formula	space group	case	functional	remark	result	measured
Zr₂Ni₂GaSb	I-42d	-	HSE06	-	theoretical smallest direct gap 0.707 eV; mh* (harmonic average over directions) 0.603 m₀	-
ScZnIn₂	-	(001) surface slab, about 7 Å thick ({0001} on the underlying hexagonal axes), with Mg for the outermost In	HSE06	-	E_vac − EF 3.73 eV	-
Zn₂Cd₄S₅Se	P1	-	AM05	-	formation energy from the elements -0.63 eV per atom	-
BeZnSn2As4	I-4	(100) surface, 11.4 Å film	PBEsol	-	ionization potential (IP) 4.92 eV	-
wurtzite-derived Mg₂SbN₃	-	(110) slab, 5.1 Å film	HSE06	-	⟨dNN⟩ 1.955 Å; film thickness measured between the outermost atomic centers 3.498 Å; minimum interatomic distance 1.905 Å	-
AgCuHgSiS₄	I-4	-	EV93	doubtful	mh* (harmonic average over directions) 0.535 m₀	-
La₂Ni₄AgP₃	P-4m2	neutral Ag_Ni center (site 1 of 3), 30-atom cell	r2SCAN	-	D(E) averaged from about 0.4 eV below to about 0.4 eV above EF 0.479 states/eV per atom	-
Mn₂IrRhCo₂Al₂	P-4m2	Ru_Ir center, 1 in 4	r2SCAN	-	D(E) averaged from about 0.4 eV below to about 0.4 eV above EF 0.732 states/eV per atom; spin polarization near EF 26.38 %; total magnetic moment per cell 33.03 μ_B; maximum site-projected spin moment 3.284 μ_B	-
Ra2YOsO6	Fm-3m	N substituting for O, 1 in 18	r2SCAN+D3(BJ)	not the ground state	substitutional energy 3.79 eV	-
Sb₆SSe₃Te₅	P1	neutral V_Se center (site 2 of 3), 30-atom cell, from the pure elements	SevenNet-l3i5+D3(BJ) (machine-learned potential)	-	defect formation enthalpy ΔHf 1.23 eV	-
MnCo₂Ga₈	Cmmm	-	PBEsol	-	lowest zone-centre optic mode frequency (negative when imaginary) 77.62 1/cm	-
CaCuO₂	P4/mmm	Ga_Cu center, 1 in 8	r2SCAN	-	substitutional energy -1.66 eV	-
ordered In₀.₂₅Ga₀.₇₅P₀.₅As₀.₅	Amm2	neutral V_P center (next to 4 Ga), 32-atom cell	r2SCAN+D3(BJ)-ATM	doubtful	theoretical widest gap in the density of states around EF 0.272 eV	-
ScGe₃	Cmcm	-	r2SCAN	-	D(E) averaged from about 0.2 eV below to about 0.2 eV above EF 0.320 states/eV per atom	-
RhAuSn2	P-3m1	-	r2SCAN	-	a-axis length 4.157 Å; cell length c 5.517 Å; ρ 10.80 g/cm^3; ⟨dNN⟩ 2.711 Å; minimum interatomic distance 2.696 Å	-
V₄AgTe₈	F-43m	-	MACE-MPA-0 (machine-learned potential)	-	formation energy from the elements -0.33 eV per atom	-
Mg8La	I4/mmm	(110) surface, 20.3 Å film	r2SCAN+SOC	-	D(E) averaged from about 0.2 eV below to about 0.2 eV above EF 0.516 states/eV per atom	-
HfTaGe	I4/mmm	-	HSE06	-	D(E) averaged from about 0.4 eV below to about 0.4 eV above EF 0.339 states/eV per atom	-
gallium monosulfide	R-3m	-	r2SCAN+rVV10	-	theoretical widest gap in the density of states around EF 1.942 eV; theoretical electronic gap between occupied and empty levels 1.942 eV	GaS (3-layer polytype, R-3m): band gap 2.55 eV (film, room-temperature photoluminescence)
dinickel silicide	P4/nmm	(100) slab, 8.5 Å film	HSE03	doubtful: it includes the strain energy of another functional's geometry	surface formation energy 1.95 J/m²	-
ordered CaGa₁.₅Al₀.₅	Cm	-	r2SCAN	-	a-axis length 10.56 Å; cell length b 4.522 Å; cell length c 7.383 Å; ρ 4.114 g/cm^3; ⟨dNN⟩ 2.778 Å; angle β between the conventional lattice vectors a and c 133.6 °	-
ScPd₁₄Ag	P4/mmm	neutral Sc_Pd center (site 3 of 5), 32-atom cell, from the pure elements	HSE06	doubtful: it includes the strain energy of another functional's geometry	defect formation enthalpy ΔHf -4.18 eV	-
BaCuAs	P2₁3	-	mTASK	-	theoretical smallest direct gap 1.717 eV	-
LaAuSTe	R-3m	-	vdW-DF	-	D(E) averaged from about 0.2 eV below to about 0.2 eV above EF 0.028 states/eV per atom	-
La₂NiGaSi₂	Imm2	(010) slab, 6.3 Å film	PBEsol	-	surface formation energy 1.46 J/m²	-
EuGa4	I4/mmm	neutral Ga-on-Eu antisite, 25-atom cell	PBEsol	-	avg. 1NN radial relaxation around the defect (+ outward, − inward) -0.016 Å; largest atomic shift in the host crystal 0.155 Å	-
ScAuAl	P-62c	-	r2SCAN+D3(BJ)-ATM	-	D(E) averaged from about 0.4 eV below to about 0.4 eV above EF 0.418 states/eV per atom	-
LaCo2Pt2Si	Cmmm	-	PBEsol+SOC	-	D(E) averaged from about 0.4 eV below to about 0.4 eV above EF 0.955 states/eV per atom; maximum site-projected spin moment 0.856 μ_B; maximum absolute site-resolved orbital moment m_orb 0.093 μ_B	-
ordered Ga₀.₈₇₅Al₀.₁₂₅Sb	Pmm2	neutral V_Ga center (site 1 of 5), 32-atom cell, from the pure elements	PET-OMat-S (machine-learned potential)	-	defect formation enthalpy ΔHf 1.95 eV	-
Na₅NpO₆	C2/m	Sr_Na center (site 3 of 3), 1 in 15	PBEsol	-	total magnetic moment per cell 1 μ_B; maximum site-projected spin moment 0.332 μ_B	-
ordered Ba₀.₈₇₅Sr₀.₁₂₅S	P-6m2	-	MACE-MPA-0 (machine-learned potential)	-	G_Hill 20.10 GPa; E_Hill 51.73 GPa; max. Γ phonon freq. (computed cell) 225.5 1/cm; ΔH_mix relative to BaS (P63/mmc) and SrS (P63/mmc) 8.023 meV atom⁻¹; ν_VRH 0.287; longitudinal acoustic velocity (polycrystalline average) 4.039 km s⁻¹	-
ordered Na₀.₅Li₀.₅HS	C2	I_S center, 1 in 8	SOGGA	doubtful	total magnetic moment per cell 0.333 μ_B	-